Cd2SnO4 (Pbam), on the r2SCAN structure | B3LYP | theoretical bandgap energy: 2.37 eV
kagome FeGe | B3LYP | formation energy: 0.09 eV atom⁻¹
orthorhombic ISSc (Pmmn) | B3LYP (remark: it relaxed far from the starting structure) | mean atomic volume: 48.8 Å3/atom
L21 Co2MnSi | PBE+D3 | cell length a: 5.574 angstrom; vs expt.: a = 5.66 Å (polycrystal, 295 K, X-ray diffraction)
orthorhombic Ba2GdInTe5 (Cmc21) | HSE06 | theoretical min. direct gap: 1.40 eV
Tl-2212 (Ba2CaCu2O8Tl2) | SCAN | cell length a: 3.849 angstrom | unit cell dimension c: 29.824 angstrom; vs expt.: a = 3.855, c = 29.318 Å (single crystal, single-crystal X-ray diffraction)
orthorhombic CoGa2O4 (Imma) | r²SCAN+D4 (remark: in its own antiferromagnetic order) | magnetic moment per atom: 0.00 Bohr magnetons per atom
orthorhombic Al2O12W3 | RPBE | elastic stiffness c33: 135 GPa | elastic stiffness c44: 46.7 GPa | elastic stiffness c66: 36.8 GPa
vacancy-ordered double perovskite Br6Cs2Sn (Fm-3m) | PBE0 | cell length a: 11.141 angstrom; vs expt.: a = 10.79 Å (J1_1 (K2PtCl6 type), diffraction)
monoclinic KS4SiYb (P21) | rVV10 | cell length a: 6.463 angstrom | cell length b: 6.581 angstrom | unit cell dimension c: 8.473 angstrom | β: 107.99 deg; vs expt.: a = 6.316, b = 6.557, c = 8.571 Å (single crystal, 298 K, single-crystal X-ray diffraction, on the paper's own axes)
KBiSe2 (R-3m) | HSE06, corrected for spin-orbit coupling | theoretical min. direct gap: 1.51 eV; vs expt.: KBiSe2 (alloy, Fm-3m): band gap = 0.84 eV (diffuse reflectance)
O3-LiO2V | RPBE | mean atomic volume: 9.2 Å3/atom